Task: estimate the DFT-LDA result for KAg2SbS4 (I-42m).
Answer: formation energy per atom -0.37 eV per atom

As measured, GeO2 (P3121) has a volume of 13.53 Å³/atom (diffraction).
Q: What does PET-OMATPES (a learned potential that was trained on r2SCAN), at its own relaxed structure and not DFT's give for quartz-type germanium oxide?
A: The volume per atom is 13.5 Å³ per atom.

Task: estimate the CAM-B3LYP result for NaCeP₂Se₆ (P2₁/c, no. 14) (based on the r²SCAN-rVV10 crystal structure).
Answer: calculated energy gap 5.72 eV

Q: What does QSGW give for layered lithium cobaltate (R3̄m, no. 166) (r2SCAN+U relaxed structure)?
A: The calculated Eg (direct) is 4.64 eV.

In experiments on CeS (Fm-3m), a = 5.776 Å (B1).
Q: What does LAK give for rocksalt cerium monosulfide?
A: The unit-cell edge length a is 5.899 Å.

Measurements on Tb (P63/mmc) find a shear modulus of 22.8 GPa (hcp), a Young's modulus of 57.1 GPa (hcp), a Poisson's ratio of 0.261 (derived from other measured elastic data), a C11 of 67.88 GPa (single crystal, 295 K, ultrasonic pulse superposition), a C12 of 24.32 GPa (α, hcp, single crystal, 300 K, adiabatic) and a C13 of 21.79 GPa (α, close-packed hexagonal, single crystal, 300 K).
Q: What does rVV10 give for hcp Tb (P63/mmc)?
A: The rigidity modulus μ of the isotropic aggregate is 24.0 GPa, the isotropic Young's modulus is 60.4 GPa, the Poisson coefficient ν in the isotropic approximation is 0.260, the elastic stiffness constant C11 is 72.0 GPa, the elastic stiffness constant C12 is 23.5 GPa and the elastic stiffness constant C13 is 25.6 GPa.

Q: What does BEEF-vdW give for scacchite (MnCl2) (R-3m)?
A: The volume per atom is 24.9 Å³ per atom.

As measured, SrTiO3 (Pm-3m) has a shear modulus of 116.78 GPa (perovskite, 298 K, Hill average of single-crystal elastic constants, ultrasonic pulse), a Young's modulus of 267 GPa, a Poisson's ratio of 0.226 (perovskite, 298 K, Hill average of single-crystal elastic constants, ultrasonic pulse), a C11 of 322 GPa (cubic perovskite, resonant ultrasound spectroscopy) and a C12 of 103 GPa (cubic perovskite).
Q: What does MS2 give for cubic strontium titanium oxide (Pm3̄m, no. 221)?
A: The rigidity modulus μ of the isotropic aggregate is 121 GPa, the isotropic Young's modulus is 299 GPa, the Poisson coefficient ν in the isotropic approximation is 0.235, the elastic stiffness constant C11 is 351 GPa, the elastic stiffness constant C12 is 106 GPa and the elastic stiffness constant C13 is 106 GPa.

Experiment gives USi2 (I41/amd) a = 3.922, c = 14.154 Å.
Task: estimate the r2SCAN meta-GGA result for α-uranium disilicide.
Answer: unit-cell edge length a 3.969 Å and unit-cell edge length c 14.112 Å

As measured, LaV2Al20 (Fd-3m) has a Debye temperature of 510 K (calorimetric, approximate value, specific heat).
Task: estimate the r2SCAN+D4 result for LaV2Al20 (Fd-3m).
Answer: longitudinal sound velocity 7.47 km s⁻¹, speed of sound (shear) 4.45 km s⁻¹ and ΘD 578 K

In the lab, Re2C (P63/mmc) shows a bulk modulus of 375 GPa (single crystal, single-crystal XRD under compression).
Task: estimate the DFT-LDA result for rhenium carbide (Re₂C) (P6₃/mmc, no. 194).
Answer: bulk modulus 446 GPa

Task: estimate the vdW-DF-cx result for pyrochlore neodymium zirconium oxide (remark: without LO-TO splitting).
Answer: highest Γ-point phonon frequency 751 1/cm

Q: What does LAK give for Ba2CuTeO6 (C2/m) (remark: in its own antiferromagnetic order)?
A: The magnetization M is 0.00 Bohr magnetons per atom.

Experimentally, PdS (P42/m) has a = 6.429, c = 6.608 Å (PdS type, tP16).
Q: What does B3LYP give for tetragonal palladium(II) sulfide?
A: The unit-cell edge length a is 6.583 Å and the unit-cell edge length c is 6.735 Å.

Measurements on TiBe12 (I4/mmm) find a shear modulus of 128 GPa (D2b), a Young's modulus of 282 GPa (D2b) and a Poisson's ratio of 0.099 (D2b).
Q: What does r2SCAN+D4 give for tetragonal titanium dodecaberyllide?
A: The rigidity modulus μ of the isotropic aggregate is 146 GPa, the isotropic Young's modulus is 319 GPa, the Poisson coefficient ν in the isotropic approximation is 0.0919, the elastic stiffness constant C11 is 375 GPa, the elastic stiffness constant C12 is -6.3 GPa and the elastic stiffness constant C13 is 31.4 GPa.

Task: estimate the r2SCANh result for CsInCl3 (I4/m).
Answer: formation energy per atom -1.75 eV per atom

In experiments on KMgF3 (Pm-3m), the highest zone-centre phonon is 456.7 cm⁻¹ (single crystal, infrared reflectivity at room temperature).
Q: What does PET-OMat, harmonic, on a structure that the potential relaxed and DFT didn't give for cubic perovskite potassium magnesium trifluoride (remark: without LO-TO splitting)?
A: The highest Γ-point phonon frequency is 433 1/cm.

Experiment gives ZnGeP2 (I-42d) a formation enthalpy of -96.7 kJ/mol.
Task: estimate the revPBE result for chalcopyrite ZnGeP2 (I-42d).
Answer: formation energy per atom -0.23 eV per atom

In the lab, CdF2 (Fm-3m) shows a refractive index of 1.57 (single crystal, at 1064 nm).
Task: estimate the BLYP result for cubic cadmium(II) fluoride (remark: of the electrons alone, at long wavelengths).
Answer: optical index n 1.69 and optical anisotropy Δn 0.000

Experimentally, Cs3Nb2AsSe11 (Cc) has a volume of 31.08 Å³/atom (diffraction).
Q: What does rVV10 give for Cs₃Nb₂AsSe₁₁ (Cc, no. 9)?
A: The volume per atom is 31.8 Å³ per atom.

Experimentally, CdCr2S4 (Fd-3m) has an ordered moment of 3 μB (normal cubic spinel, single crystal, for Cr, 2 K, SQUID magnetometry).
Task: estimate the RPBE result for spinel CdCr2S4 (Fd-3m).
Answer: Cr spin moment 2.78 μB

Task: estimate the r2SCAN meta-GGA result for the Gd-Pd compound GdPd (Cmcm, no. 63).
Answer: Gd spin moment 7.14 μB

Q: What does r2SCAN, with PBEsol+U's ε∞ give for rock-salt CrN (Fm-3m) (remark: from a repeat of the vibrations alone)?
A: The zone-centre transverse optical phonon frequency is 386 1/cm.

In the lab, CdSiO3 (P21/c) shows a formation enthalpy of -1189 kJ/mol (monoclinic, 298 K).
Task: estimate the r2SCAN meta-GGA result for parawollastonite-type cadmium metasilicate.
Answer: formation energy per atom -2.37 eV per atom